HfSiC2 (P63mc), +1.5% equibiaxial strain in (0001) | PET-OMAD-S (machine-learned potential) | volume per atom 13.3 Å3/atom
CrCoAs (P4/nmm) | DFT (LDA) | volume per atom 12.0 Å3/atom
KLaNb2O6 (P4/mmm), +1% equibiaxial strain in (100) | DFT-PBE | volume per atom 13.5 Å3/atom
ZnGeO2 (P4/nmm) | rev-vdW-DF2 | volume per atom 13.6 Å3/atom
PbGe2Se3 (Immm) | SevenNet-l3i5 (machine-learned potential) | volume per atom 25.3 Å3/atom
PbSrZr2O6 (Amm2) | DFT-PBE | volume per atom 14.8 Å3/atom
BaNi2GeSi (I4mm) | DFT-PBE | volume per atom 20.3 Å3/atom
rutile-type SiO2 | PBE+D3(BJ) | volume per atom 7.9 Å3/atom; vs measured: volume 7.75 Å³/atom (diffraction)
Cu2TeSe (P-6m2), -1% equibiaxial strain in (0001) | MS2 | volume per atom 17.9 Å3/atom
TaGeSi (P3212), -1% equibiaxial strain in (11-20) | MACE-MPA-0 (machine-learned potential) | volume per atom 15.0 Å3/atom
TiIr3O8 (C2/m), at 10 GPa | PET-OMAD-S (machine-learned potential) | volume per atom 10.2 Å3/atom
BeNi (Pm-3m) | AM05 | volume per atom 8.6 Å3/atom
CaCu5-type LaCo5, -1% [1-100] uniaxial strain | MACE-MPA-0 (machine-learned potential) | volume per atom 14.6 Å3/atom; vs measured: unstrained LaCo5 (P6/mmm): volume 14.96 Å³/atom (diffraction)
HgZnSe2 (P63mc), P3m1 site ordering, fraction of unlike pairs = 50% | DFT-PBEsol | volume per atom 25.6 Å3/atom
beta-Zn2V2O7 (C2/m), -2.4% uniaxial strain along [100] | DFT-r2SCAN | volume per atom 12.0 Å3/atom; vs measured: unstrained Zn2V2O7 (C2/m): volume 12.71 Å³/atom (diffraction)
HfTaNbZrO8 (Cmm2), +2% [100] uniaxial strain | DFT-PBE | volume per atom 12.7 Å3/atom